Within OFR2, Zr4PdSi4 (C2/m) is found to have a theoretical energy band gap of 0.00 eV.
Within DFT-PBEsol, YSe (Fm-3m) (lattice fixed to that of YS) is found to have a theoretical energy band gap of 0.00 eV. In experiments on unstrained YSe (Fm-3m), the band gap is 0 eV (a metal, no gap).
WPt3S8 (C2/m) was studied in hybrid DFT (HSE06), where its theoretical energy band gap equals 0.00 eV.
Within hybrid DFT (HSE06), TaPt6Pb (Cmmm) (P4/mmm configuration) is found to have a theoretical energy band gap of 0.00 eV.
Mg2Cd4Se5S (P1) (lattice fixed to that of Mg2Hg4Se5S) was studied in r2SCAN+rVV10, where its theoretical energy band gap equals 1.63 eV.
Ti5Mo4Ir (P4/mmm) was studied in DFT (LDA), where its theoretical energy band gap equals 0.00 eV.
Within HSE06+D3(BJ), CN6O (Pnma) (biaxially strained by +2.25% in the (001) plane, cell otherwise fixed) is found to have a theoretical energy band gap of 4.94 eV.
Within rev-vdW-DF2, La4SiGeBr4 (P2/m) (applied [100]–[010] shear of +3.6%) is found to have a theoretical energy band gap of 0.23 eV.
Sr2CdF6 (Cmce) was studied in evGW0@r2SCAN, where its theoretical energy band gap equals 8.36 eV.
Ga2AlNP2 (P3m1) was studied in DFT (LDA), where its theoretical energy band gap equals 0.00 eV.
Within sX-LDA, Sr2CuO2I (R-3m) ((0001) biaxial strain, ε = -0.8%) is found to have a theoretical energy band gap of 3.60 eV.
InAl3BP5 (Cm) was studied in evGW0@r2SCAN, where its theoretical energy band gap equals 1.89 eV.
LiPd2Sb (Fm-3m) was studied in GW (G0W0 from PBEsol), where its theoretical energy band gap equals 0.00 eV.
FeCoRuGe (P3m1) (ordered, space group P3m1, 67% unlike pairs) was studied in PBEsol+DMFT, where its theoretical energy band gap equals 0.00 eV.
Al5N3PAs (Imm2) was studied in hybrid DFT (HSE06), where its theoretical energy band gap equals 0.53 eV.
Mg3Mn3Se2Te4 (P3m1) was studied in PBEsol+U+SOC, where its theoretical energy band gap equals 0.59 eV.
Within DFT (LDA), YFe2NiGa4 (R-3m) is found to have a theoretical energy band gap of 0.00 eV.
Within hybrid DFT (HSE06), RbNCO (R3m) (lattice fixed to that of KNCO) is found to have a theoretical energy band gap of 5.83 eV.
Within DD-r2SCANH, C28H24N2O4Te4 (P-1) is found to have a theoretical energy band gap of 2.15 eV.
Y2Al3Si2 (C2/m) was studied in LDA (VWN), where its theoretical energy band gap equals 0.00 eV.
Within HISS, NbMnAl (P63/mmc) (spins ferromagnetic) is found to have a theoretical energy band gap of 0.00 eV.
Within DFT-PBEsol, Pb3Mg3S2Se4 (P-3m1) is found to have a theoretical energy band gap of 0.42 eV.
Within HISS, VNi2Al (P4/mmm) ((001) biaxial strain, ε = +1%) is found to have a theoretical energy band gap of 0.00 eV. Experimentally, unstrained VNi2Al (Heusler, Fm-3m) has a band gap of 0 eV (a metal, no gap).
TaWMo2C4 (P3m1) ((0001) biaxial strain, ε = +2%) was studied in DFT (LDA), where its theoretical energy band gap equals 0.00 eV.
Within hybrid DFT (HSE06), Hg5Se3Te2 (Imm2) (2 GPa) is found to have a theoretical energy band gap of 0.00 eV.
Within DFT-PBEsol, Na2BaSrB2O6 (Cm) is found to have a theoretical energy band gap of 3.73 eV.
Zn2MoO4 (C2/c) was studied in hybrid DFT (HSE06), where its theoretical energy band gap equals 1.47 eV.
MgZn3O4 (Pmc21) (applied [010]–[001] shear of +4.5%) was studied in DFT (r2SCAN), where its theoretical energy band gap equals 1.77 eV. As measured, Mg0.25Zn0.75O (alloy, wurtzite, P63mc) has a band gap of 3.8 eV (film, 300 K, optical absorption).
Ni5GaP (P4/mmm) (on the lattice of Pd5GaP) was studied in DFT-PBEsol, where its theoretical energy band gap equals 0.00 eV.
Within evGW0@r2SCAN, Cs3H2F (P-3m1) is found to have a theoretical energy band gap of 5.52 eV.
Within hybrid DFT (HSE06), YScTi2V2Ir4 (C222) (-4.5% biaxial strain in the (001) plane) is found to have a theoretical energy band gap of 0.00 eV.
Within HSE12s, Ni3In (P63/mmc) (at 4 GPa) is found to have a theoretical energy band gap of 0.00 eV. When Ni3In (P63/mmc) at ambient pressure is measured, the band gap is 0 eV (a metal, no gap).